AuCu3-type ScIn3 (Pm-3m) was studied in SevenNet-l3i5 (machine-learned potential) (remark: without LO-TO splitting), where its ω_max(Γ) equals 133 cm^-1.

YAlN2 (R-3m) was studied in PW91 (remark: without LO-TO splitting), where its ω_max(Γ) equals 612 cm^-1.

Within PET-OMat-S (machine-learned potential), Hf2NCl (P-6m2) (remark: without LO-TO splitting) is found to have an ω_max(Γ) of 455 cm^-1.

Within DFT-LDA, CaFCl (P4/nmm) (-1.5% biaxial strain in the (001) plane) (remark: without LO-TO splitting) is found to have an ω_max(Γ) of 366 cm^-1.

Os2AuZn4Ga (R-3m) was studied in PET-OMAD-S (machine-learned potential) (remark: without LO-TO splitting), where its ω_max(Γ) equals 207 cm^-1.

ZrTiO4 (zirconium titanate) (Cmmm) was studied in PET-OMAD-S (machine-learned potential) (remark: without LO-TO splitting), where its ω_max(Γ) equals 772 cm^-1. In the lab, ZrTiO4 (zirconium titanate, Zr/Ti disordered, Pbcn) shows a highest zone-centre phonon of 790 cm⁻¹ (powder, Raman spectroscopy).

Within MACE-MPA-0 (machine-learned potential), SrHfCO (P3m1) (remark: without LO-TO splitting) is found to have an ω_max(Γ) of 458 cm^-1.

Y4Sb2S3 (P-43m) was studied in PET-OMat-S+D3(BJ) (machine-learned potential) (remark: without LO-TO splitting), where its ω_max(Γ) equals 264 cm^-1.

wurtzite SiGe (P63mc) (+2.4% biaxial strain in the (0001) plane) was studied in DFT-LDA (remark: without LO-TO splitting), where its ω_max(Γ) equals 404 cm^-1. Experimentally, Si0.5Ge0.5 (diamond-type random alloy, Fd-3m) has a highest zone-centre phonon of 490 cm⁻¹ (film, 300 K, Raman scattering).

NaSr2SiI (P4mm) was studied in PET-OMat-S (machine-learned potential) (remark: without LO-TO splitting), where its ω_max(Γ) equals 252 cm^-1.

Within PET-OMat-S (machine-learned potential), Pt3PdSi4 (Pm) (remark: without LO-TO splitting) is found to have an ω_max(Γ) of 401 cm^-1.

KNaGeF6 (F-43m) (biaxially strained by -0.5% in the (001) plane) was studied in DFT (PBE) (remark: without LO-TO splitting), where its ω_max(Γ) equals 605 cm^-1.

VBGe2 (P3m1) was studied in PET-OMat-S (machine-learned potential) (remark: without LO-TO splitting), where its ω_max(Γ) equals 448 cm^-1.

Within PBE+D3(BJ), Zr4S2Se3Te3 (P3m1) (remark: without LO-TO splitting) is found to have an ω_max(Γ) of 307 cm^-1.

O3-type NaRuO2 (-4.5% uniaxial strain parallel to [0001]) was studied in DFT (PBE) (remark: without LO-TO splitting), where its ω_max(Γ) equals 443 cm^-1.

Within DFT-LDA, KCl (Fm-3m) (on the lattice of RbCl) (remark: without LO-TO splitting) is found to have an ω_max(Γ) of 110 cm^-1. Measurements on unstrained KCl (NaCl structure, Fm-3m) find a zone-centre TO phonon of 141 cm⁻¹ (300 K, inelastic neutron scattering).

In3GaN4 (P3m1) was studied in SevenNet-0 (machine-learned potential) (remark: without LO-TO splitting), where its ω_max(Γ) equals 581 cm^-1.

Within WC, Na2MgSn (P63/mmc) (+1% uniaxial strain along [0001]) (remark: without LO-TO splitting) is found to have an ω_max(Γ) of 257 cm^-1.

LuInGa2O6 (P-3m1) was studied in MACE-MPA-0 (machine-learned potential) (remark: without LO-TO splitting), where its ω_max(Γ) equals 663 cm^-1.

InAlN2 (P3m1) was studied in PBE+D3(BJ) (remark: without LO-TO splitting), where its ω_max(Γ) equals 712 cm^-1.

4H-SiC (P63mc) (-1.2% biaxial strain in the (0001) plane) was studied in non-SCC DFTB (tight binding) (remark: without LO-TO splitting), where its ω_max(Γ) equals 853 cm^-1. Experimentally, unstrained SiC (3C (zinc blende), F-43m) has a highest zone-centre phonon of 797.5 cm⁻¹ (292 K, FTIR reflectance).

Within PET-OMat-S (machine-learned potential), CuPt-ordered InGaAs2 (R3m) (biaxially strained by +2.4% in the (0001) plane) (remark: without LO-TO splitting) is found to have an ω_max(Γ) of 228 cm^-1.

BAs (P63mc) (on the lattice of BP) was studied in GFN1-xTB (tight binding) (remark: without LO-TO splitting), where its ω_max(Γ) equals 795 cm^-1. As measured, unstrained BAs (zinc blende, F-43m) has a highest zone-centre phonon of 698 cm⁻¹ (single crystal, 294 K, Raman spectroscopy).

marcasite-type ruthenium diantimonide (biaxially strained by -2.4% in the (001) plane) was studied in PET-MAD-S 1.6+D3(BJ) (machine-learned potential) (remark: without LO-TO splitting), where its ω_max(Γ) equals 273 cm^-1.

InAlPAs (Pmm2) was studied in DFT (PBE) (remark: without LO-TO splitting), where its ω_max(Γ) equals 383 cm^-1.

Ba2PbNbO6 (P4/mmm) was studied in MACE-MPA-0 (machine-learned potential) (remark: without LO-TO splitting), where its ω_max(Γ) equals 668 cm^-1.

YGaO3 (P63/mmc) was studied in MACE-MPA-0 (machine-learned potential) (remark: without LO-TO splitting), where its ω_max(Γ) equals 707 cm^-1.

Within GFN1-xTB (tight binding), a freestanding sheet of TiSe2 (titanium diselenide) (both in-plane lattice constants changed by +3%) (remark: without LO-TO splitting) is found to have an ω_max(Γ) of 213 cm^-1.

HfZrO4 (HZO) (P-4m2) (biaxially strained by -0.5% in the (001) plane) was studied in MACE-MPA-0 (machine-learned potential) (remark: without LO-TO splitting), where its ω_max(Γ) equals 640 cm^-1.

Within MACE-MPA-0 (machine-learned potential), GaBPSb (Pmm2) (remark: without LO-TO splitting) is found to have an ω_max(Γ) of 486 cm^-1.

RbYF4 (R-3m) (lattice fixed to that of KYF4) was studied in DFT (PBEsol) (remark: without LO-TO splitting), where its ω_max(Γ) equals 486 cm^-1.

Within PET-MAD-S 1.6+D3(BJ) (machine-learned potential), InB2AlP4 (Amm2) (-1% uniaxial strain parallel to [001]) (remark: without LO-TO splitting) is found to have an ω_max(Γ) of 683 cm^-1.